crystal & symmetry & case & theory & remark & result & experiment \\
\hline
Cs$_{2}$LiGaI$_{6}$ (cesium lithium gallium iodide) & P4/mmm, no. 123 & - & MACE-MPA-0 (machine-learned potential) & without LO-TO splitting & highest optical phonon frequency at Γ 166 cm-1 & - \\
InGaPSb & P3m1 & - & PET-MAD-S 1.6 (machine-learned potential) & - & E$_{f}$ -0.3 eV per atom & - \\
antiperovskite PbCa$_{3}$O & Pm-3m, no. 221 & at 1 GPa & PBEsol & doubtful & polycrystalline longitudinal sound velocity 4.854 km s⁻¹; speed of sound (shear waves, polycrystal) 2.970 km s⁻¹; Debye temperature from elastic constants 349.4 K & - \\
KCl (potassium chloride) & - & -3.6% biaxial strain in the (001) plane & PBE+D3(BJ) & - & atomic volume 29 Å3/atom & unstrained KCl (Fm-3m): volume = 30.94 Å³/atom (diffraction) \\
GaTe & - & sheet & PBEsol & - & calculated band-gap energy 1.5 eV & - \\
wurtzite-stannite Cu$_{2}$MgSiSe$_{4}$ & - & - & r²SCAN & - & calculated minimum direct band gap 1.350 eV & - \\
Ti & Fm-3m & - & PBE & - & calculated density 4.583 g/cc; average nearest-neighbour interatomic distance 2.905 Å; lattice constant a 4.109 Å; mean Ti-site bond distance (CN = 12) 2.905 Å & Ti (P63/mmc): density = 4.5 g/cm³ (wire); Ti (fcc, Fm-3m): a = 4.02 Å (film, nanostructure, nanocrystalline, initial growth stage, ion-beam sputtered) \\
MgHg$_{3}$Zn$_{2}$O$_{6}$ (magnesium mercury zinc oxide) & P3m1, no. 156 & - & rVV10 & without LO-TO splitting & highest optical phonon frequency at Γ 589 cm-1 & - \\
TiMo$_{3}$N$_{4}$ (titanium molybdenum nitride) & C2/m, no. 12 & - & r²SCAN & - & atomic volume 10 Å3/atom & - \\
NbIr2BiS8 & Pmn21 & ε_biax = -2% in the (001) plane & r²SCAN+D3(BJ) & - & lattice constant a 3.499 Å; cell length b 11.81 Å; unit-cell parameter c 11.68 Å; calculated density 6.488 g/cc; average nearest-neighbour interatomic distance 2.406 Å; minimum first-shell distance around S 2.312 Å & - \\
Pd5InAs & P4/mmm & +1.5% biaxial strain in the (001) plane & PET-MAD-S 1.6 (machine-learned potential) & - & strain energy E$_{s}$ 4.305 meV atom⁻¹; mean in-plane normal stress in the tension-positive convention 2.734 GPa & - \\
NiFeCo intermetallic & I4mm, no. 107 & - & PBE & - & atomic volume 11 Å3/atom & - \\